Calculated properties

With DFT-PBEsol, we obtain for PtNi3Al4 (Cmmm, #65) an atomic volume of 12 Å³/atom.
Calculations on a two-dimensional structure of MoS2 (moly disulfide) with RPBE yield a CBM depth below vacuum of 4.2 eV.
Calculations on a neutral Ta vacancy in TaWTe4 (P-6m2) (24-atom cell, from the pure elements) with PET-OMat-S (machine-learned potential) (remark: doubtful: it includes the strain energy of another functional's geometry) yield a formation enthalpy of 2.3 eV.
Calculations on the TiNbC2(110) surface (P4/mmm, #123) (slab thickness = 4.4 Å) with DFT-PBEsol yield a surface energy of 1.9 J/m2.
With PBE+D3(BJ), we obtain for a neutral Sn vacancy in NbSnSe4 (P-3m1) (24-atom cell, from the pure elements) a formation enthalpy of 3.6 eV.
Calculations on the (010) surface of HfSnO4 (P21/c) (7.2 Å film) with DFT-PBE yield a CBM depth below vacuum of 5.2 eV.
In experiments on undoped RuSi (P213), the band gap is 0.31 eV (activated resistivity). With LAK, we obtain for a V_Ru^0 center in FeSi-type ruthenium monosilicide (calculated in a cell of 32 atoms) a theoretical widest band gap in the vicinity of the Fermi level of 0.250 eV and a theoretical ε(lowest unoccupied) − ε(highest occupied) of 0.000 eV.
With DFT-PBEsol, we obtain for an O_i^0 center in Mn3PtNi2Sb3 (P3m1, #156) (calculated in a cell of 36 atoms) a density of states within about 0.4 eV of the Fermi energy of 0.337 states/eV per atom, a near-E_F spin polarization of 45.24 %, a total spin moment per cell of 46.83 Bohr magnetons and a largest on-site spin moment of 3.643 Bohr magnetons.
Calculations on ordered Ga0.75Al0.25Sb (P3m1, #156) with PET-OMAD-S (machine-learned potential) yield a formation energy of -0.1 eV per atom.
With DFT (LDA), we obtain for a sheet of HfSeTe (P3m1) (5 layers) a density of states within about 0.2 eV of the Fermi energy of 0.235 states/eV per atom.
With vdW-DF-C09, we obtain for a N_O center (site 1 of 2) in Li2ZrWO6 (R3, #146) (8.33% N doping) a theoretical widest band gap in the vicinity of the Fermi level of 1.911 eV and a theoretical ε(lowest unoccupied) − ε(highest occupied) of 0.126 eV.
With DFT (LDA), we obtain for the (111) surface of L12 ScIn3 (Pm-3m) (10.3 Å film) (remark: doubtful) a density of states within about 0.2 eV of the Fermi energy of 0.552 states/eV per atom.
Calculations on Cd2NF (R-3m, #166) with DFT-PBEsol yield a formation energy of -0.4 eV per atom.
In the lab, CdSb (Pbca) shows a volume of 28.46 Å³/atom (diffraction). With DFT-r2SCAN, we obtain for CdSb (cadmium monoantimonide) (Pbca, #61) an atomic volume of 29 Å³/atom.
Calculations on the rutile germanium(IV) oxide(001) surface (P42/mnm, #136) (slab thickness = 5.8 Å) with DFT-PBEsol yield an ionization potential of 8.2 eV.
With DFT-PBE, we obtain for HfZrSe4 (P-3m1) a theoretical ε(lowest unoccupied) − ε(highest occupied) of 0.141 eV.
With DFT-r2SCAN, we obtain for the AgPdAl2(110) surface (Fm-3m, #225) (slab thickness = 6.6 Å) a WF of 4.8 eV.
Calculations on a V_Si^0 center in a sheet of SiTe2 (silicon ditelluride) (calculated in a cell of 36 atoms) with DFT-PBE (remark: doubtful) yield a density of states within about 0.4 eV of the Fermi energy of 0.529 states/eV per atom.
Calculations on LaThZn (Ima2, #46) with DFT-r2SCAN yield a density of states within about 0.4 eV of the Fermi energy of 1.082 states/eV per atom, a maximum phonon frequency at Γ (simulation cell) of 176.2 cm⁻¹ and an E_mix (ref. Th2Zn and La2Zn, both I4/mcm) of 40.84 meV per atom.
With MACE-MPA-0 (machine-learned potential), we obtain for CsAg3Cl4 (Pm-3m, #221) a polycrystalline shear modulus in the Voigt-Reuss-Hill approximation of 7.15 GPa, a VRH-averaged elastic modulus E of 19.59 GPa, a maximum phonon frequency at Γ (simulation cell) of 253.4 cm⁻¹, a Hill-averaged Poisson ratio of 0.370, a speed of sound (longitudinal, polycrystalline) of 2.778 km s⁻¹ and a transverse elastic wave velocity in the polycrystal of 1.263 km s⁻¹.
With LDA (VWN), we obtain for Fe3Co2Pd (P4/mmm, #123) a density of states within about 0.4 eV of the Fermi energy of 0.876 states/eV per atom, a near-E_F spin polarization of -55.31 % and a largest on-site spin moment of 2.821 Bohr magnetons.
With DFT-r2SCAN, we obtain for a C_i^0 center in 4H-carborundum (calculated in a cell of 72 atoms) a total spin moment per cell of 2 Bohr magnetons and a largest on-site spin moment of 0.240 Bohr magnetons.
With rev-vdW-DF2, we obtain for a neutral Nb interstitial in NbWTe4 (P-6m2) (24-atom cell, from the pure elements) a formation enthalpy of 1.2 eV.
With rev-vdW-DF2, we obtain for LiSbTe2 (P-421m, #113) (remark: doubtful: it includes the strain energy of another functional's geometry) a formation energy of -0.4 eV per atom.
With PET-OMat-S (machine-learned potential), we obtain for the (100) surface of HfTaSi4 (Pmma) (7.2 Å film) a surface energy of 1.5 J/m2.
Calculations on MnSe (R-3m) with DFT (LDA) yield a largest on-site spin moment of 4.179 Bohr magnetons.
With DFT (LDA), we obtain for the Mg6SiSn2(001) surface (Immm, #71) (slab thickness = 7.0 Å) (remark: doubtful: it includes the strain energy of another functional's geometry) a surface energy of 0.8 J/m2.
With revPBE, we obtain for the Sc2Pt(001) surface (Pnma, #62) (slab thickness = 16.5 Å) a theoretical bandgap energy of 0.0 eV.
With HSE03, we obtain for ScGaAlN3 (I4mm, #107) a theoretical bandgap energy of 1.7 eV.
With TPSS, we obtain for the InGa3As3Sb(010) surface (Cm, #8) (slab thickness = 10.4 Å) (remark: doubtful: it includes the strain energy of another functional's geometry) a surface energy of 0.4 J/m2.
With AM05, we obtain for GeSiN2O (P21, #4) an atomic volume of 13 Å³/atom.
Calculations on Y3Ag3PbSi2 (P-6, #174) with PET-MAD-S 1.6 (machine-learned potential) yield a formation energy of -0.6 eV per atom.